First-principles data

## GaAl5PAs5 in Pm, monoclinic
PBE+D3 results
remark: doubtful: it includes the strain energy of another functional's geometry
ΔE_f: -0.48 eV per atom

## (100)-oriented TaMoN surface in P4/nmm, tetragonal, 4.6 Å thick film
r2SCAN results
electronic DOS in a window of about ±0.2 eV centered on the Fermi energy: 0.623 states/eV per atom

## (010)-oriented orthorhombic InS surface, 10.7 Å thick film
r2SCAN results
WF: 4.42 eV

## ZnSiN2 in R3m
PBE+D3(BJ) results
lattice parameter a: 3.059 Å
cell length c: 15.56 Å

## (100)-oriented orthorhombic MgSiN2 surface in Pna21, orthorhombic, 5.3 Å thick film
PET-OMAD-S (machine-learned potential) results
surface energy per unit area: 1.83 J m-2

## TiTaCN in R3m, rhombohedral, Bi dopant on a Ta site, 1/7 substitution
LDA results
electronic DOS in a window of about ±0.4 eV centered on the Fermi energy: 0.321 states/eV per atom

## zircon-type BNbO4
PBEsol results
mean atomic volume: 8.8 Å^3/atom
expt.: volume = 8.81 Å³/atom (diffraction)

## γ-HAlO2 in Cmc21, orthorhombic, 2D sheet, 3L
HSE06@PBE results
calculated band gap: 6.08 eV

## cubic BaZrO3
PBEsol results
mean atomic volume: 14.7 Å^3/atom
expt.: volume = 14.73 Å³/atom (diffraction)

## (110)-oriented Mg2SSe surface in P4/mmm, tetragonal, 5.3 Å thick film
r2SCAN+rVV10 results
E_vac − E_VBM: 5.96 eV

## TiSTe in P3m1
LDA results
electronic DOS in a window of about ±0.2 eV centered on the Fermi energy: 0.441 states/eV per atom
mean Fermi speed: 3.278 10⁵ m/s

## Ga2In3As5 in Cm, monoclinic, neutral vacant As site (site 4 of 5), 40-atom supercell, elemental reference states
r2SCAN results
ΔE_f: 2.90 eV

## monoclinic InSe, 2D sheet, 3L
LDA results
average electron effective mass: 0.29 m_0

## ZrMo2O8, Nb dopant on a Mo site in a sheet, 16.7% Nb-doped
PBE results
remark: doubtful: the cells may differ in a second way, such as a distortion that only some of them made, so their differences needn't come from the stated change
largest atomic spin magnetic moment: 0.470 μB

## TaNb3AsP3 in Cm, monoclinic
r2SCAN results
mean nearest-neighbour (NN) distance of niobium for a coordination number of 6: 2.563 Å
mean nearest-neighbour (NN) distance of tantalum for a coordination number of 6: 2.556 Å

## (010)-oriented WMn surface in Cmm2, orthorhombic, 8.5 Å thick film
PBEsol results
nearest-neighbor distance averaged over all atoms: 2.503 Å
slab thickness d between the centres of the outermost atoms: 6.466 Å
minimum interatomic distance: 2.399 Å

## TiNbN2 in Pmm2, orthorhombic
PBE results
ΔE_f: -1.27 eV per atom

## AlIn2Ga2P3As2 in Cm, monoclinic
PBE results
mean atomic volume: 24.0 Å^3/atom

## L10 CuNi in P4/mmm, (110) surface, 8.7 Å film
PET-OMat-S (machine-learned potential) results
surface energy per unit area: 2.04 J m-2

## (0001)-oriented Fe2O3 surface in R-3c, rhombohedral, 6.6 Å thick film
rigid-ion Morse (force field) results
surface energy per unit area: 3.59 J m-2
expt.: Fe2O3 (haematite, R-3c): mean surface energy = 1.357 J/m² (surface free energy in vacuo)

## Ba2SrCdFe2O6 in C2/m, monoclinic
PBE results
electronic DOS in a window of about ±0.4 eV centered on the Fermi energy: 0.326 states/eV per atom
spin polarization P close to the Fermi level: -48.80 %
largest atomic spin magnetic moment: 3.030 μB
mixing energy relative to Sr3CdFe2O6 and Ba3CdFe2O6 in the C2/m structure: 5.521 meV atom⁻¹

## BaSrTi2O6 in I4mm, tetragonal
PBEsol results
ΔE_f: -3.24 eV per atom

## (001)-oriented HfOS surface in P213, cubic, 8.4 Å thick film
PBEsol results
conduction band minimum below the vacuum level: 3.00 eV

## W3MoS8 in Pmm2, orthorhombic, neutral vacant W site (site 3 of 3), 24-atom supercell, elemental reference states
optB88-vdW results
remark: doubtful: it includes the strain energy of another functional's geometry
ΔE_f: 5.99 eV